DFT results

At the PBEsol level, MgPb2S2Se (I4mm) shows a direction-averaged hole mass m_h (harmonic mean) of 0.217 m_0.
At the MACE-MPA-0 (machine-learned potential) level, monoclinic Co2MnNi6 (C2/m, No. 12) shows an incompressibility of 188 GPa.
According to r²SCAN, delta-WN (P-6m2, No. 187) has an incompressibility of 401 GPa. In the lab, it shows a bulk modulus of 383 GPa.
At the HSE06 level, orthorhombic Nb3W6Ta2Mo (Immm, No. 71) (at 1.5 GPa) shows a computed E_gap of 0.00 eV.
At the r²SCAN0 level, MgHg3Se2Te2 (Cmm2) (on the lattice of MgCd3Se2Te2) shows a computed E_gap of 1.51 eV.
According to HSE12s, orthorhombic ordered In0.25Al0.75As0.25P0.25Sb0.5 (I212121, No. 24) has a computed E_gap of 1.64 eV.
At the r²SCAN level, cubic Y3FeIn (Pm-3m, No. 221) shows a formation energy from the elements of 0.02 eV atom⁻¹.
At the r²SCAN level, trigonal RuNi3Co2 (P3m1, No. 156) shows an electronic density of states near the Fermi level (within about 0.2 eV) of 1.146 states/eV per atom, an electron spin polarization in an energy window around E_F of -48.53 % and a largest on-site spin moment of 1.950 μ_B.
At the HISS level, A15 Cr3Rh (+1% biaxial strain in the (001) plane) shows a computed E_gap of 0.00 eV. Measurements on unstrained Cr3Rh (A15, Pm-3n) find a band gap of 0 eV (a metal, no gap).
According to TM, Pt4NiGa (Cmmm) (spins ferromagnetic) has a net spin moment of 0.19 Bohr magnetons per atom.
According to r²SCAN, hexagonal La6CoSn2 (P-62m, No. 189) has a formation energy from the elements of -0.47 eV atom⁻¹.
According to PBEsol, Li3VO4 (I-43m) has an isotropic shear modulus μ (Hill approximation) of 69.75 GPa, a Hill Young's modulus E_H of 168.8 GPa, a second-order elastic constant C11 of 156.7 GPa, a second-order elastic constant C12 of 67.35 GPa and a second-order elastic constant C44 of 94.03 GPa.
According to r²SCAN+D4, Al2GaPAs2 (Imm2) (+6.75% shear strain between [100] and [001]) has a direction-averaged hole mass m_h (harmonic mean) of 0.269 m_0, a strain-induced change in total energy of 19.39 meV/atom and a shear stress τ of 4.232 GPa.
At the r²SCAN level, tetragonal Cs2I3BrF2 (I4mm, No. 107) shows a second-order elastic constant C11 of 17.70 GPa, a second-order elastic constant C12 of 9.13 GPa, a second-order elastic constant C13 of 6.88 GPa, a second-order elastic constant C33 of 50.23 GPa and a second-order elastic constant C44 of -0.16 GPa.
At the optB88-vdW level, C4Cl6Ge2O4Ru (P21/c) (at 4 GPa) shows a computed lowest direct bandgap of 2.975 eV.
At the HSE12 level, rhombohedral CdAlAsTe (R3m, No. 160) shows a computed lowest direct bandgap of 1.394 eV and a direction-averaged hole mass m_h (harmonic mean) of 0.258 m_0.
According to HSE06, tetragonal Na2TlPS4 (I-42m, No. 121) has a volume of 25.3 Å^3/atom.
According to PET-OMat-S (machine-learned potential), Pd3Cu3Sn2 (Pmmm) has a formation energy from the elements of -0.29 eV atom⁻¹.
At the rVV10 level, TiPt2Se3Te3 (P3m1) (on the lattice of HfPt2Se3Te3) shows an electronic density of states near the Fermi level (within about 0.2 eV) of 0.364 states/eV per atom, an isotropic shear modulus μ (Hill approximation) of 22.57 GPa, a Hill Young's modulus E_H of 56.32 GPa, a second-order elastic constant C11 of 110.4 GPa, a second-order elastic constant C12 of 32.01 GPa and a second-order elastic constant C13 of 20.78 GPa.
According to PBEsol, monoclinic ordered Ta0.25Nb0.75N (P21/m, No. 11) has a volume of 10.6 Å^3/atom.
According to MACE-MPA-0 (machine-learned potential), rhombohedral IrCo2PdGa4 (R-3m, No. 166) (remark: without LO-TO splitting) has a highest-frequency Γ mode without LO–TO splitting of 191 cm-1.
At the mBEEF level, tetragonal Cu5Al4 (I4/mmm, No. 139) (-1% uniaxial strain along [100]) shows an electronic density of states near the Fermi level (within about 0.2 eV) of 0.314 states/eV per atom.
At the r²SCAN level, Mg3Pd4Al2 (P-3m1) (on the lattice of Mg3Pd4Hg2) (remark: doubtful) shows an electronic density of states near the Fermi level (within about 0.2 eV) of 0.354 states/eV per atom.
According to MEAM (force field), FeCo2Ni2 (R3m) (+1.5% biaxial strain in the (0001) plane, other dimensions held) has a strain-induced change in total energy of 7.055 meV/atom and an average in-plane normal stress (+ tensile, − compressive) of 6.473 GPa.
At the PBEsol level, orthorhombic Ti3Se (Cmcm, No. 63) (remark: without LO-TO splitting) shows a highest-frequency Γ mode without LO–TO splitting of 305 cm-1.
According to PET-OMat-S (machine-learned potential), Cd3HgZn4Te8 (R3m) has an isotropic shear modulus μ (Hill approximation) of 16.09 GPa, a Hill Young's modulus E_H of 42.15 GPa, a second-order elastic constant C11 of 60.69 GPa, a second-order elastic constant C12 of 25.57 GPa, a second-order elastic constant C13 of 22.52 GPa and a second-order elastic constant C33 of 70.65 GPa.
At the N12-SX level, monoclinic SrPbNb4O12 (P2/m, No. 10) shows a computed lowest direct bandgap of 4.492 eV.
According to PBEsol, tetragonal Co9ZnGa2 (P4/mmm, No. 123) (at 12 GPa) has an electronic density of states near the Fermi level (within about 0.4 eV) of 1.442 states/eV per atom, an electron spin polarization in an energy window around E_F of -65.05 % and a largest on-site spin moment of 1.505 μ_B.
At the r²SCAN level, monoclinic In3TiSn2O6 (C2/m, No. 12) (C2/m order with 56% unlike pairs) shows a formation energy from the elements of -1.55 eV atom⁻¹.
At the r²SCAN+D3(BJ) level, triclinic C5H4N2O3Se2 (P-1, No. 2) shows a formation energy from the elements of -0.36 eV atom⁻¹.
According to LDA, Pb5S3Se2 (Immm) (remark: doubtful: it includes the strain energy of another functional's geometry) has a formation energy from the elements of -0.56 eV atom⁻¹.
At the LDA+SOC level, rhombohedral SbInPAs (R3m, No. 160) (at 1 GPa) shows an electronic density of states near the Fermi level (within about 0.2 eV) of 0.199 states/eV per atom and a ⟨v_F⟩ of 4.557 10⁵ m/s.